Q: What does DFT (LDA) give for Mg₅SnSe₄Te₂ (Pmm2) (remark: doubtful: it includes the strain energy of another functional's geometry)?
A: The formation enthalpy is -0.80 eV atom⁻¹.

Task: estimate the DFT-HSE06 result for Cu2GeS3 (Imm2) (+3% biaxial strain in the (100) plane) (remark: doubtful).
Answer: computed E_g 0.77 eV
As measured, unstrained Cu2GeS3 (Cc) has a band gap of 1.59 eV (exciton photoluminescence).

Task: estimate the CHGNet 0.3.0+D3(BJ) (machine-learned potential) result for Sc₃Al₃WO₁₂ (R3).
Answer: elastic stiffness constant C11 193.2 GPa, elastic stiffness constant C12 141.2 GPa, elastic stiffness constant C13 139.6 GPa, elastic stiffness constant C33 305.4 GPa and elastic stiffness constant C44 54.69 GPa

Q: What does MACE-MPA-0 (machine-learned potential) give for Sc₁₀MnRu (P1̄)?
A: The frequency of the lowest Γ-point optical mode (negative values denote imaginary frequencies) is 96.62 1/cm.

Q: What does DFT-PBEsol give for V₂MoO₆ (P3̄1m)?
A: The mean atomic volume is 10.0 Å^3/atom.

Task: estimate the DFT-r2SCAN result for TaRh (Pmma).
Answer: ρ 15.08 g/cm^3, ⟨d_NN⟩ 2.746 Å, lattice parameter along the a axis 13.70 Å, lattice constant b 2.848 Å, length of lattice vector c 4.806 Å and average Ta-site bond length (12 nearest neighbors) 2.812 Å

Task: estimate the Stillinger-Weber (force field) result for Hg₅ZnSe₅Te (P3) ((0001) biaxial strain, ε = +1%).
Answer: mean atomic volume 28.3 Å^3/atom

Q: What does HSE06+D3(BJ) give for 1T-SnSe2 (P-3m1)?
A: The mean atomic volume is 24.6 Å^3/atom.
Experimentally, SnSe2 (P-3m1) has a volume of 25.64 Å³/atom (diffraction).